{"compound": "rocksalt rubidium bromide", "method": "r2SCAN+rVV10", "mass density [g/cm^3]": 3.42, "cohesive energy (E_coh) [eV atom⁻¹]": 3.14, "measured": "density 3.35 g/cm³ (face-centred cubic), cohesive energy 140.8 kcal/mol, or 3.053 eV per atom"}
{"compound": "scandium fluoride", "space_group": "P-3m1, no. 164", "method": "DFT-r2SCAN", "V/N [Å3/atom]": 12, "measured": "ScF3 (Pm-3m): volume 16.15 Å³/atom (300 K, diffraction)"}
{"compound": "Lu2Ni11Si6 (lutetium nickel silicide)", "space_group": "R-3m, no. 166", "system": "non-spin-polarized", "method": "DFT-r2SCAN", "mass density [g/cm^3]": 8.35, "cohesive energy (E_coh) [eV atom⁻¹]": 5.22, "DOS at EF [per eV per atom]": 0.53}
{"compound": "FeGa4N5 (iron gallium nitride)", "space_group": "C2, no. 5", "method": "r2SCAN+rVV10", "magnetic moment per atom [μ_B/atom]": 0.0}
{"compound": "BaGe2S4", "space_group": "C2/m, no. 12", "method": "DFT-r2SCAN", "magnetic moment per atom [μ_B/atom]": 0.0}
{"compound": "intermetallic TaCo8", "space_group": "I4/mmm, no. 139", "method": "DFT-r2SCAN", "mass density [g/cm^3]": 10.57, "ΔE vs. competing phases [meV atom⁻¹]": 84, "cohesive energy (E_coh) [eV atom⁻¹]": 5.05, "DOS at EF [per eV per atom]": 0.94}
{"compound": "LiSrSb (lithium strontium antimonide)", "space_group": "P-6m2, no. 187", "system": "non-spin-polarized", "method": "r2SCAN+rVV10", "formation energy from the elements [eV atom⁻¹]": -1.0}
{"compound": "discandium carbide", "space_group": "P-3m1, no. 164", "method": "DFT-PBE", "mass density [g/cm^3]": 3.12, "ΔE vs. competing phases [meV atom⁻¹]": 37, "cohesive energy (E_coh) [eV atom⁻¹]": 5.80, "DOS at EF [per eV per atom]": 0.98}
{"compound": "TiCu4Te2 (titanium copper telluride)", "space_group": "R-3m, no. 166", "method": "rev-vdW-DF2", "largest local moment [μB]": 0.81, "magnetic polarization J [T]": 0.09, "absolute value of the spin polarization at EF [%]": 38, "energy change from FM to the most stable non-FM ordering [meV per magnetic atom]": 8}
{"compound": "hexachloroethane", "space_group": "C2/m, no. 12", "method": "r2SCAN+rVV10", "formation energy from the elements [eV atom⁻¹]": -0.3}
{"compound": "AlYTeO6", "space_group": "P312, no. 149", "method": "an optimally tuned hybrid (PBE-based, with a spin-orbit correction)", "calculated Eg^dir − Eg (optimally tuned hybrid) [eV]": 0.30}
{"compound": "Sr2FeOsO6", "space_group": "P-1", "method": "PBE+U", "formation energy from the elements [eV atom⁻¹]": -2.2}